First-principles data

When TiNi4Ga (Cmmm) is calculated with DFT-PBEsol, the softest optical mode frequency at q = 0 (negative if unstable) is -69.44 cm⁻¹.
We ran HSEsol+SOC on La6FeRuBi2 (R3m) and found that its average DOS within approximately ±0.4 eV of the Fermi level is 0.642 states/eV per atom.
When Mo2Ru3Ir2Rh (Amm2) is calculated with PET-OMat-S (machine-learned potential), the formation energy is -0.24 eV/atom.
When stishovite (silicon dioxide) (P4_2/mnm) (-3% axial strain along [100] at fixed cross-section) is calculated with B1WC, the theoretical E_g (direct) is 7.806 eV. In experiments on unstrained SiO2 (P42/mnm), the optical gap is 8.75 eV (single crystal, 290 K, optical absorption threshold).
We ran r2SCAN+rVV10 on Sr2CuO3 (Immm) (+2% uniaxial strain along [001], other dimensions held) and found that its average DOS within approximately ±0.2 eV of the Fermi level is 0.119 states/eV per atom, its ΔE vs. the undeformed cell is 3.946 meV/atom and its uniaxial stress σ (positive in tension) is 4.227 GPa.
We ran DFT-PBEsol on indium(III) antimonide (InSb) (ε_biax = +1.5% in the (111) plane) and found that its cell volume per atom is 35.3 Å³/atom. Experiment gives unstrained InSb (F-43m) a volume of 33.98 Å³/atom (diffraction).
When ordered Mg0.25Cd0.25Zn0.5 (I-4m2) is calculated with PET-OMat-S (machine-learned potential), the formation energy is -0.02 eV/atom.
We ran WC on BaHfSb2O8 (P-3m1) and found that its CBM effective mass is 0.51 m₀.
When AgMnO2 (C2/m) (-1% biaxial strain in the (100) plane) is calculated with DFT-HSE06 (remark: not the ground state; without LO-TO splitting), the highest Γ-point phonon frequency is 674 cm⁻¹.
We ran r2SCAN-L on ordered Si0.5Ge0.25Sn0.25 (R3m) (ε_biax = +0.8% in the (0001) plane) and found that its cell volume per atom is 24.4 Å³/atom.
We ran DFT-HSE06 on Nb2Sn (Cmmm) (fixed Hf2Sn cell) and found that its average DOS within approximately ±0.2 eV of the Fermi level is 0.464 states/eV per atom.
When scandium triiodide (ScI3) (R-3) (ε_biax = -3% in the (0001) plane) is calculated with DFT (LDA), the ΔE vs. the undeformed cell is 10.22 meV/atom and the average in-plane stress (tensile positive) is -1.674 GPa.